Calculated properties

* AlBN<sub>2</sub> (space group R3m), -3% biaxial strain in the (11-20) plane, other dimensions held: PBEsol calculated smallest direct gap 3.808 eV
* Ti<sub>4</sub>CN<sub>2</sub> (space group I4/mmm): PBEsol bulk modulus 240 GPa
* zinc-blende BeSe (space group F-43m), -2.25% biaxial strain in the (001) plane, other dimensions held: AM05 mean electron mass 0.34 electron masses
* Cr3Si-type Nb<sub>3</sub>Sb, at 9 GPa: PBEsol volume 17 Å³ per atom [measured: Nb3Sb (Pm-3n) at ambient pressure: volume = 18.24 Å³/atom (diffraction)]
* CaF<sub>2</sub> (space group Fm-3m): PBEsol volume 13 Å³ per atom [measured: volume = 13.59 Å³/atom (298 K, diffraction)]
* RuWN (space group P4/nmm): r2SCAN energy of formation -0.1 eV per atom
* C (space group Fd-3m), at 4 GPa: LCBOP (force field) volume 6 Å³ per atom [measured: C (Fd-3m) at ambient pressure: volume = 5.67 Å³/atom (303 K, diffraction)]
* KInSe<sub>2</sub> (space group I4/mcm): SCAN hole mass (harmonic mean over directions) 0.821 m_e
* Pb2SnSTe2 (space group P-3m1): PET-OMAD-S (machine-learned potential) volume 30 Å³ per atom
* AlB<sub>2</sub>N<sub>2</sub>P (space group I-4m2): PBEsol elastic constant C13 136.1 GPa, elastic constant C33 396.7 GPa, elastic constant C44 200.7 GPa, Poisson's ratio (Hill average) 0.193, Vickers hardness (empirical estimate) 25.19 GPa, longitudinal speed of sound in a polycrystal 11.71 km/s
* CdZnTe2 (space group P3m1), on the lattice of HgZnTe2: r²SCANh calculated smallest direct gap 1.836 eV
* Hf2NbCN2 (space group P-3m1): r2SCAN (remark: without LO-TO splitting) top optical phonon 648 cm⁻¹
* MgCdS2 (space group P3m1): PBEsol volume 24 Å³ per atom
* MgHgS2 (space group P-4m2), -2% uniaxial strain along [001]: PBE+D3(BJ) hole mass (harmonic mean over directions) 0.345 m_e, energy relative to the unstrained cell 0.606 meV/atom, uniaxial stress, positive in tension -0.384 GPa
* BaCu<sub>2</sub>S<sub>2</sub> (space group I4/mmm), -1.5% biaxial strain in the (001) plane: PBE0 calculated band gap 2.0 eV [measured: unstrained BaCu2S2 (α, Pnma): band gap = 2.3 eV]
* CuRu3Al2 (space group P-3m1): PBEsol volume 13 Å³ per atom